{"compound": "V3Cr3Ga2", "space_group": "Pmm2", "method": "optB88-vdW", "remark": "doubtful: it includes the strain energy of another functional's geometry", "formation energy [eV per atom]": -0.11}
{"compound": "Cd4SSeTe2", "space_group": "Pm", "system": "P = 1 GPa", "method": "HSE06", "calculated band gap [eV]": 1.06}
{"compound": "Ga6AlInP8", "space_group": "Pm", "system": "+0.8% uniaxial strain along [010]", "method": "PBE", "longest distance from In to its first shell of neighbours [Å]": 2.542, "mean transverse strain [%]": -0.180}
{"compound": "rock salt MgO", "lab value": "formation enthalpy = -601.7 kJ/mol (298 K, coarse-crystalline)", "method": "MACE-MPA-0 (machine-learned potential)", "formation energy [eV per atom]": -2.83}
{"compound": "Li2TaSbO6", "space_group": "R3", "system": "[0001], [11-20] shear strain component = +3%", "method": "PBEsol", "static dielectric constant": 23.7}
{"compound": "Zn5SeTe4", "space_group": "I-4", "method": "LDA", "calculated band gap [eV]": 1.06}
{"compound": "TlReS4", "space_group": "I41/amd", "system": "P = 2 GPa", "method": "PBEsol", "calculated band gap [eV]": 0.48}
{"compound": "Cu2InGaO4", "space_group": "Pmma", "method": "PBE", "remark": "without LO-TO splitting", "highest zone-center phonon frequency [cm⁻¹]": 693}
{"compound": "Ge7C", "space_group": "R3", "method": "LDA", "volume [Å³ per atom]": 17.8}
{"compound": "HfSnSe4", "system": "2D form, -1% in-plane biaxial strain", "method": "PBEsol", "energy relative to the unstrained cell [meV/atom]": 2.250, "mean in-plane stress, positive in tension [N/m]": -0.830}
{"compound": "MgZnO2", "space_group": "P3m1", "lab value": "MgZnO2 (alloy, P63mc): band gap = 4.5 eV (film)", "method": "AM05", "calculated smallest direct gap [eV]": 1.759}
{"compound": "wurtzite SiC", "method": "r2SCAN", "remark": "doubtful: it includes the strain energy of another functional's geometry", "energy relative to the P3m1 structure [meV/atom]": 2.96}